Q: What does SevenNet-0 (machine-learned potential) give for PdSi [P2_13] (remark: without LO-TO splitting)?
A: The highest phonon wavenumber at q = 0 (without LO–TO splitting) is 237 1/cm.

Task: estimate the GFN1-xTB (tight binding) result for 3R-MoSSe (-1% biaxial strain in the (0001) plane) (remark: doubtful: it relaxed to a cell whose proportions differ from the given one's by over 8%; without LO-TO splitting).
Answer: highest phonon wavenumber at q = 0 (without LO–TO splitting) 368 1/cm
When MoSSe (P3m1) is measured, the highest zone-centre phonon is 442 cm⁻¹ (film, 1 layer, 10 K, Raman).